Simulation summary

* LiNaO₄S (I-4), using the NaLiSeO₄ cell parameters: DFT-r2SCAN lowest zone-center optical phonon frequency (negative if imaginary) 113.3 cm^-1
* ordered In₂SnSe₀.₅S₀.₅ (I-4): WC (remark: doubtful: it includes the strain energy of another functional's geometry) ΔE_mix vs. I-42d In₂SnSe and I-42d In₂SnS 1.012 meV per atom
* Al₃Ti₄ (P6/mmm), [1-100], [0001] shear strain component = +4.5%: MACE-MPA-0 (machine-learned potential) E(ε) − E(0) 5.363 meV per atom, τ 2.258 GPa
* BiLaSbY (Cm): DFT-HSE06 calculated energy gap 0.0 eV
* lonsdaleite Si: DFT-PBEsol volume 20 Å³ per atom; vs experiment: Si (Fd-3m): volume 20.02 Å³/atom (300 K, diffraction)
* C₃HfNbTa (Imm2), -0.5% [100] uniaxial strain: DFT-r2SCAN length of lattice vector a 3.181 Å, unit cell dimension b 4.527 Å, c 9.606 Å, theoretical density 11.72 g/cm3, average nearest-neighbor distance ⟨d_NN⟩ 2.245 Å, minimum first-shell distance around Ta 2.230 Å
* As₂Se₃ (P-3m1), +0.8% isotropic strain within the (0001) plane: SevenNet-l3i5+D3(BJ) (machine-learned potential) volume 23 Å³ per atom; vs experiment: unstrained As2Se3 (P21/c): volume 25.93 Å³/atom (diffraction)
* ordered Mg₀.₅Zn₀.₅Se₀.₅S₀.₅ (P1), +2.4% isotropic strain within the (001) plane: DFT-PBEsol lowest zone-center optical phonon frequency (negative if imaginary) 59.13 cm^-1, mean clamped-ion dielectric constant 5.924, isotropically averaged refractive index n(λ → ∞) 2.434
* CuHg₂InSe₄ (I-4), +0.5% isotropic strain within the (001) plane: DFT-PBEsol E(ε) − E(0) 0.192 meV per atom, mean biaxial stress (tension positive) 0.237 GPa
* pyrite-type GeN₂, P = 15 GPa: DFT-PBEsol lowest zone-center optical phonon frequency (negative if imaginary) 227.4 cm^-1, mean clamped-ion dielectric constant 6.906, isotropically averaged refractive index n(λ → ∞) 2.628, extraordinary minus ordinary refractive index 0.000
* MnVCo6Al4 (I4/mmm): revTPSS average DOS within approximately ±0.4 eV of the Fermi level 0.508 states/eV per atom, degree of spin polarisation around E_F 49.26 %, largest on-site spin moment 2.939 μ_B
* L12 FePt₃ (Pm-3m): r2SCAN+rVV10 average DOS within approximately ±0.4 eV of the Fermi level 0.789 states/eV per atom, degree of spin polarisation around E_F -31.23 %, largest on-site spin moment 3.573 μ_B; vs experiment: ordered moment 3.3 μB (Cu3Au type, for Fe, 0 K, saturation moment)
* C₃GePb₃Sn (Pmm2): SCAN (remark: doubtful: it includes the strain energy of another functional's geometry) E_f 1.2 eV per atom
* ordered Mg₀.₂₅Cd₀.₅Hg₀.₂₅Se (I-42m): DD-RSH-CAM calculated direct band gap 1.950 eV
* Sn3Te2I2 (C2/m): PET-OMAD-S (machine-learned potential) maximum phonon frequency at Γ (simulation cell) 133.6 cm^-1
* stannite CdCu₂Se₄Sn, biaxially strained by -3.6% in the (100) plane, cell otherwise fixed: DFT-HSE06 calculated energy gap 0.8 eV; vs experiment: unstrained CdCu2Se4Sn (stannite, I-42m): band gap 0.94 eV (direct)
* ordered Ga₁.₅Al₀.₅NP (Cm), +0.75% [010] uniaxial strain: AM05 E(ε) − E(0) 0.484 meV per atom, uniaxial stress (tension positive) 1.359 GPa
* CsCl-type CoSi (Pm-3m), -0.75% isotropic strain within the (001) plane: DFT-HSE06 lowest zone-center optical phonon frequency (negative if imaginary) 280.4 cm^-1
* C₄GePb₅ (I-4m2), -0.5% isotropic strain within the (001) plane: DFT-PBEsol (remark: without LO-TO splitting) ω_max(Γ) 514 cm^-1
* CaMgS₂ (Cmcm): PET-OMat-S (machine-learned potential) (remark: without LO-TO splitting) ω_max(Γ) 370 cm^-1
* Au4AgIn (C2/m): DFT-r2SCAN average DOS within approximately ±0.2 eV of the Fermi level 0.291 states/eV per atom
* PbFCl-type OSZr: SCAN+rVV10 calculated energy gap 1.2 eV
* Ba₃CdO₄ (Cmmm): DFT-PBEsol lowest zone-center optical phonon frequency (negative if imaginary) -122.4 cm^-1, mean clamped-ion dielectric constant 4.791, isotropically averaged refractive index n(λ → ∞) 2.189
* IrPt₃ (Pmmm): OFR2 volume 15 Å³ per atom
* MoNbP₃Zr (R3): DFT-r2SCAN lowest zone-center optical phonon frequency (negative if imaginary) 184.8 cm^-1
* InGa3Te3S (P3m1), at 1.5 GPa: HSE06+D3 lowest zone-center optical phonon frequency (negative if imaginary) 21.46 cm^-1
* CuNiTa (P6₃/mmc), using the TaIrNi cell parameters: DFT (LDA) average DOS within approximately ±0.2 eV of the Fermi level 0.726 states/eV per atom, largest on-site spin moment 0.000 μ_B
* BeTe₂Zn (P-4m2), +1.5% [001] uniaxial strain: DFT-r2SCAN length of lattice vector a 4.132 Å, c 6.015 Å, theoretical density 5.328 g/cm3, average nearest-neighbor distance ⟨d_NN⟩ 2.522 Å, minimum first-shell distance around Te 2.486 Å, d_max from Te to its first coordination shell 2.629 Å
* F₆PbSr (Fm-3m): PET-MAD-S 1.6 (machine-learned potential) E_f -2.9 eV per atom
* AgGeInSe₄ (I-4): PBEsol0 calculated energy gap 2.4 eV; vs experiment: AgGeInSe4 (tetragonal): band gap 1.58 eV
* C54 Si₂Ti, -2.4% [100] uniaxial strain: MACE-MPA-0 (machine-learned potential) (remark: without LO-TO splitting) ω_max(Γ) 397 cm^-1
* B₄Nb₃Ti (Cm): DFT-r2SCAN theoretical density 6.850 g/cm3, average nearest-neighbor distance ⟨d_NN⟩ 2.124 Å, length of lattice vector a 6.570 Å, unit cell dimension b 6.268 Å, c 4.653 Å, lattice parameter β (conventional cell) 110.7 °